{"formula": "TlBiTe2", "sg": "R-3m", "case": "on the r2SCAN+rVV10 structure", "xc": "CAM-B3LYP", "theoretical band-gap energy [eV]": 2.7}
{"formula": "monoclinic Ag2In2GeSe6", "sg": "#9", "case": "on the r2SCAN+rVV10 structure", "xc": "an optimally tuned hybrid with spin-orbit coupling", "theoretical band-gap energy [eV]": 1.7, "observed": "band gap 1.62 eV (100 K, optical absorption edge)"}
{"formula": "NaLiHSiB3O8", "sg": "P21/c", "xc": "PBE", "theoretical band-gap energy [eV]": 5.2}
{"formula": "orthorhombic CsErZnSe3", "sg": "#63", "xc": "PBEsol", "remark": "4f levels left out", "theoretical band-gap energy [eV]": 2.1, "observed": "optical gap 2.56 eV (for the face normal to the 10.9 Å axis, at an unstated temperature, by optical absorption, on a single crystal)"}
{"formula": "wurtz-stannite Cu2ZnSiS4", "case": "on the r2SCAN structure", "xc": "TASK", "theoretical band-gap energy [eV]": 2.5, "observed": "band gap 3.04 eV (orthorhombic, wurtzite-derived)"}
{"formula": "cubic Ag7AsS6", "sg": "#198", "case": "on the r2SCAN structure", "xc": "HISS", "theoretical band-gap energy [eV]": 1.9}
{"formula": "NdN", "sg": "Fm-3m", "xc": "r²SCAN", "remark": "4f levels left out", "theoretical band-gap energy [eV]": 0.2}
{"formula": "ErFeO3", "sg": "Pnma", "xc": "HSEsol", "remark": "4f levels left out", "theoretical band-gap energy [eV]": 3.5, "observed": "ErFeO3 (Pnma): band gap 2.1 eV (nanostructure)"}
{"formula": "MoSi2-type OsAl2", "xc": "HSE06, corrected for spin-orbit coupling", "theoretical band-gap energy [eV]": 1.0}
{"formula": "spinel ZnCr2O4", "xc": "PBE0", "theoretical band-gap energy [eV]": 5.4}
{"formula": "tetragonal BaMn2As2", "sg": "#139", "case": "on the r2SCAN structure", "xc": "HISS", "theoretical band-gap energy [eV]": 1.3, "observed": "band gap 0.86 eV (single crystal, infrared transmission)"}
{"formula": "monoclinic Li2In2GeS6", "sg": "#9", "case": "on the r2SCAN structure", "xc": "QSGW", "theoretical band-gap energy [eV]": 4.3, "observed": "band gap 3.45 eV (powder)"}